TiWCu2Rh2 [Imm2]; DFT (PBEsol) (remark: without LO-TO splitting); highest zone-center phonon 407 cm-1
Ag5Au2 [I4/mmm, No. 139]; DFT (PBEsol) (remark: without LO-TO splitting); highest zone-center phonon 175 cm-1
CdLaAu2Zn2 [P-3m1, No. 164]; SevenNet-l3i5 (machine-learned potential) (remark: without LO-TO splitting); highest zone-center phonon 147 cm-1
Y5CoAg4 [P4/mmm, No. 123]; PET-OMat-S (machine-learned potential) (remark: without LO-TO splitting); highest zone-center phonon 176 cm-1
C8H4N2Se2 [P21/c], at 1 GPa; r2SCAN+D3(BJ) (remark: without LO-TO splitting); highest zone-center phonon 3221 cm-1
C2H12F6N6Ti [C2/m, No. 12], at 8 GPa; r2SCAN+D3(BJ) (remark: without LO-TO splitting); highest zone-center phonon 3689 cm-1
YCd2 [Cmcm, No. 63]; MACE-MPA-0 (machine-learned potential) (remark: without LO-TO splitting); highest zone-center phonon 144 cm-1
L12 TiPd3, -2.4% biaxial strain in the (111) plane; hybrid DFT (HSE06) (remark: without LO-TO splitting); highest zone-center phonon 256 cm-1
V5Ga4 [I4/mmm, No. 139]; PET-OMat-S (machine-learned potential) (remark: without LO-TO splitting); highest zone-center phonon 311 cm-1
GdScSn [I4/mmm, No. 139]; PET-OMat-S (machine-learned potential) (remark: without LO-TO splitting); highest zone-center phonon 220 cm-1
BaSr3Pd [I4mm, No. 107]; DFT (PBEsol) (remark: without LO-TO splitting); highest zone-center phonon 135 cm-1
PtPd2Ni6 [C2/m, No. 12]; PET-OMat-S (machine-learned potential) (remark: without LO-TO splitting); highest zone-center phonon 250 cm-1
TaCoCu4 [F-43m]; MACE-MPA-0 (machine-learned potential) (remark: without LO-TO splitting); highest zone-center phonon 345 cm-1
Ta2Au2C [R-3m, No. 166]; DFT (PBEsol) (remark: without LO-TO splitting); highest zone-center phonon 684 cm-1
TiFe2Al [P4/mmm]; DFT (LDA) (remark: without LO-TO splitting); highest zone-center phonon 389 cm-1
Cd2CoPtN [P4/mmm, No. 123]; hybrid DFT (HSE06) (remark: without LO-TO splitting); highest zone-center phonon 930 cm-1
Nb10Sn7 [P-31m, No. 162]; hybrid DFT (HSE06) (remark: without LO-TO splitting); highest zone-center phonon 274 cm-1
rutile magnesium fluoride, -1% biaxial strain in the (001) plane; optB88-vdW (remark: doubtful: the differences between the cells may be largely numerical noise or rounding; without LO-TO splitting); highest zone-center phonon 530 cm-1 [experiment: unstrained MgF2 (P42/mnm): highest zone-centre phonon = 515 cm⁻¹ (polarized Raman scattering at room temperature)]
Pd4Ir4Si3Ge [I4mm, No. 107]; PET-OMat-S (machine-learned potential) (remark: without LO-TO splitting); highest zone-center phonon 439 cm-1
RaMgSbH [P3m1, No. 156]; DFT (PBEsol) (remark: without LO-TO splitting); highest zone-center phonon 978 cm-1
Ag2CoNiAl4 [P4mm, No. 99]; PET-OMat-S (machine-learned potential) (remark: without LO-TO splitting); highest zone-center phonon 335 cm-1
Sc4Bi2SeS [I-4m2, No. 119]; SevenNet-0 (machine-learned potential) (remark: without LO-TO splitting); highest zone-center phonon 243 cm-1
AuZn3 [Pmm2]; DFT (PBEsol) (remark: without LO-TO splitting); highest zone-center phonon 205 cm-1
La2NiCdO6 [R-3]; CHGNet 0.3.0 (machine-learned potential) (remark: without LO-TO splitting); highest zone-center phonon 653 cm-1
Sb5Ga2P6As [R3m, No. 160]; SevenNet-l3i5 (machine-learned potential) (remark: without LO-TO splitting); highest zone-center phonon 364 cm-1
K3InH2F4 [C2/m]; PET-MAD-S 1.6 (machine-learned potential) (remark: without LO-TO splitting); highest zone-center phonon 1671 cm-1
Fr3Bi [P63/mmc]; PET-MAD-S 1.6 (machine-learned potential) (remark: without LO-TO splitting); highest zone-center phonon 58 cm-1
Sn4AlC2Se [P-6m2]; PET-MAD-S 1.6 (machine-learned potential) (remark: without LO-TO splitting); highest zone-center phonon 269 cm-1
TiRhAgAl [I-4m2]; hybrid DFT (HSE06) (remark: without LO-TO splitting); highest zone-center phonon 317 cm-1
Sn2ZnS3 [I4/mmm, No. 139]; r2SCAN+rVV10 (remark: without LO-TO splitting); highest zone-center phonon 332 cm-1
CsNa5As2 [Immm, No. 71]; DFT (LDA) (remark: without LO-TO splitting); highest zone-center phonon 253 cm-1
Mn3Cu2IrSi6 [C2/m]; SevenNet-0 (machine-learned potential) (remark: without LO-TO splitting); highest zone-center phonon 302 cm-1